Calculated properties

We ran DFT (PBEsol) on tetragonal AlKTe2 in I4/mcm, No. 140 (+2% biaxial strain in the (001) plane) and found that its frequency of the lowest Γ-point optical mode (negative values denote imaginary frequencies) is 56.00 cm-1, its average electronic part of the relative permittivity is 6.417 and its n_avg (long-wavelength limit, mean over directions) is 2.533.

Experiment gives unstrained S (orthorhombic S8, Fddd) a highest zone-centre phonon of 470 cm⁻¹ (powder, Raman). We ran PBE+D3(BJ) on trigonal S (sulfur) in P3_221, No. 154 (-1.5% uniaxial strain along [1-100]) (remark: without LO-TO splitting) and found that its ω_max(Γ) is 459 cm-1.

When tetragonal PbSn3In4 in I-42m, No. 121 is calculated with PBE+D3 (remark: doubtful: it includes the strain energy of another functional's geometry), the formation enthalpy is 0.04 eV/atom.

We ran r2SCAN meta-GGA on hexagonal AlBaSi in P-6m2, No. 187 (-1% biaxial strain in the (0001) plane) and found that its mean density of states in a window of roughly ±0.2 eV centred on E_F is 0.464 states/eV per atom, its average electron speed at the Fermi level is 4.905 10⁵ m/s, its energy difference ΔE with respect to the unstrained lattice is 2.660 meV/atom and its avg. in-plane stress (+ = tension) is -1.505 GPa.

We ran DFT (PBE) on orthorhombic ordered Sn0.5Si0.5O2 in Cmmm, No. 65 (+1.6% biaxial strain in the (100) plane, other dimensions held) and found that its energy difference ΔE with respect to the unstrained lattice is 8.193 meV/atom and its avg. in-plane stress (+ = tension) is 8.081 GPa.

We ran PBE+D3(BJ) on Sn2ZrS5Se in P3m1 and found that its volume is 22.7 Å3/atom.

When a free-standing 2D crystal of ReWS3Se (+3% uniaxial strain in its plane, at right angles to a shortest lattice vector) is calculated with DFT (PBE), the cell length a is 3.161 Å, the b-axis length is 5.724 Å, the average distance from each atom to its closest neighbor is 2.427 Å, the z_max − z_min of the atomic positions is 3.402 Å, the d_min(Se–first shell) is 2.526 Å and the first-shell Se bond distance (max.) is 2.538 Å.

We ran DFT (PBEsol) on orthorhombic NiCoSi2 in Pmm2, No. 25 (+3% shear strain between [001] and [010]) and found that its mean density of states in a window of roughly ±0.2 eV centred on E_F is 0.412 states/eV per atom, its average electron speed at the Fermi level is 3.620 10⁵ m/s, its spin polarization near the Fermi level is -24.41 % and its highest spin magnetic moment among all atomic sites is 0.281 Bohr magnetons.

We ran DFT (PBEsol) on trigonal ordered Cd0.5Zn0.5Se in P3m1, No. 156 and found that its ρ_calc is 5.522 g/cc, its average distance from each atom to its closest neighbor is 2.494 Å, its cell length a is 4.129 Å, its lattice parameter c is 6.839 Å and its mean bond length between the Se site and its 4 nearest neighbours is 2.543 Å.

We ran SCAN on orthorhombic NiLaSrO4 in Cmcm, No. 63 and found that its mean density of states in a window of roughly ±0.4 eV centred on E_F is 0.165 states/eV per atom.

Experimentally, unstrained LiTaO3 (trigonal, R-3c) has a = 5.22, c = 13.763 Å. Experimentally, unstrained LiTaO3 (trigonal, R3c) has a density of 7.45 g/cm³ (single crystal, 298 K). When paraelectric lithium tantalate (+1.5% biaxial strain in the (0001) plane) is calculated with r2SCAN meta-GGA, the cell length a is 5.265 Å, the lattice parameter c is 13.55 Å, the ρ_calc is 7.223 g/cc, the average distance from each atom to its closest neighbor is 1.996 Å, the d_min(Ta–first shell) is 1.991 Å and the first-shell Ta bond distance (max.) is 1.991 Å.

We ran PET-MAD-S 1.6 (machine-learned potential) on hexagonal Pt2Si3 in P6_3/mmc, No. 194 (remark: without LO-TO splitting) and found that its ω_max(Γ) is 336 cm-1.

We ran MACE-MPA-0 (machine-learned potential) on orthorhombic Zr2LaKO6 in Amm2, No. 38 and found that its frequency of the lowest Γ-point optical mode (negative values denote imaginary frequencies) is -34.93 cm-1.

We ran LDA (VWN) on LiCdF3 in Pm-3m and found that its CBM effective mass is 0.48 mₑ.

When ZnPb3O4 in P4mm (on the lattice of ZnSn3O4) is calculated with DFT-LDA, the CBM effective mass is 0.48 mₑ.

When monoclinic SnSi5Ge6 in Pm, No. 6 (-1.6% uniaxial strain along [100]) is calculated with DFT (PBE) (remark: doubtful: the gap is so narrow that the bands may be inverted), the hole conductivity effective mass (directional harmonic mean) is 0.121 mₑ.

We ran DFT-LDA on tetragonal Na2Ag2PF in P4mm, No. 99 (at 10 GPa) and found that its cell length a is 3.636 Å, its lattice parameter c is 6.553 Å, its ρ_calc is 5.974 g/cc, its average distance from each atom to its closest neighbor is 2.253 Å and its mean bond length between the Na site and its 12 nearest neighbours is 2.661 Å.

We ran DFT-LDA on MoReTe4 in P-6m2 and found that its mean density of states in a window of roughly ±0.2 eV centred on E_F is 0.623 states/eV per atom, its spin polarization near the Fermi level is 15.05 % and its highest spin magnetic moment among all atomic sites is 0.364 Bohr magnetons.

We ran PET-OMat-S (machine-learned potential) on Mn2PtNi9 in P4/mmm and found that its volume is 11.6 Å3/atom.

When monoclinic ordered Ge0.5Si0.5O2 in P2/c, No. 13 is calculated with WC, the calculated band gap is 2.84 eV.

We ran DFT (PBE) on rhombohedral ordered Mg0.5Hg0.5Se0.5Te0.5 in R3m, No. 160 (-4.5% uniaxial strain along [1-100]) and found that its energy difference ΔE with respect to the unstrained lattice is 8.089 meV/atom and its uniaxial stress (+ tensile, − compressive) is -1.692 GPa.

When hexagonal HfIn2ZnO6 in P-6m2, No. 187 is calculated with DFT (PBE), the ρ_calc is 7.143 g/cc, the average distance from each atom to its closest neighbor is 2.067 Å, the cell length a is 3.520 Å, the lattice parameter c is 12.34 Å and the mean bond length between the Zn site and its 5 nearest neighbours is 2.081 Å.

We ran rev-vdW-DF2 on WReTe4 in P-6m2 and found that its volume is 25.7 Å3/atom.

When tetragonal ordered Nb0.5Ta0.5W in P4/mmm, No. 123 is calculated with DFT (PBEsol), the volume is 16.5 Å3/atom.